At the r2SCAN+rVV10 level, an isolated sheet of ZrSSe (2L, θ = 180°, S atop S) (remark: doubtful) shows an EA of 5.25 eV. At the r2SCAN+rVV10 level, MnFeW2Si4 [Pmm2] (1 + 1 superlattice) (remark: doubtful: it includes the strain energy of another functional's geometry) shows a ΔEf of 0.02 eV per atom. At the PBEsol level, Y2TaNbO8 [P-4m2] (m/n superlattice, m = 1, n = 1) shows a mass per unit volume of 5.532 g/cm³, an average nearest-neighbor distance of 2.007 Å, a lattice parameter along the a axis of 3.988 Å, a c-axis length of 10.94 Å, an average distance from Nb to its 6 nearest neighbors of 1.993 Å and an average distance from Ta to its 6 nearest neighbors of 1.998 Å. According to PBE, CsKNa2Au4 [Pmmm] (m/n superlattice, m = 3, n = 3) has a cell volume per atom of 28.9 Å^3/atom. According to PBE, Al2AsP [Pmmn] (m/n superlattice, m = 2, n = 2) has a cell volume per atom of 17.4 Å^3/atom. According to HSE06@PBE, an isolated sheet of MoTe2 (two monolayers in the same orientation, tellurium above tellurium) (remark: doubtful: the step to a band edge, which was taken from another method's bands, may not hold here) has an EA of 3.45 eV. According to PBE, matlockite-type BaFBr [P4/nmm] has a mass per unit volume of 5.006 g/cm³, an average nearest-neighbor distance of 2.941 Å, a lattice parameter along the a axis of 4.541 Å, a c-axis length of 7.601 Å and an average distance from Br to its 18 nearest neighbors of 3.846 Å. Experiment gives BaFBr (P4/nmm) a density of 4.96 g/cm³ (291 K) and a = 4.508 Å. At the PBEsol level, FeCoPdNi [Pmmm] shows a net spin moment of 1.38 μ_B/atom. As measured, FeCoPdNi (alloy, Fm-3m) has a saturation moment per atom of 1.453 μB (50 K, isothermal magnetization). At the PBEsol level, rock-salt CsCl (remark: doubtful) shows a hole effective mass (harmonic mean over directions) of 1.801 mₑ. According to HSE03, an isolated sheet of ScSbSe2Te has a computed band-gap energy of 0.89 eV. At the PET-OMat-S (machine-learned potential) level, W2VCrN4 [Pmm2] (m/n superlattice, m = 2, n = 2) shows a cell volume per atom of 9.4 Å^3/atom. At the PBE0@PBE level, an isolated sheet of InS (two monolayers in the same orientation, sulfur above sulfur) shows an ionization energy of 7.04 eV.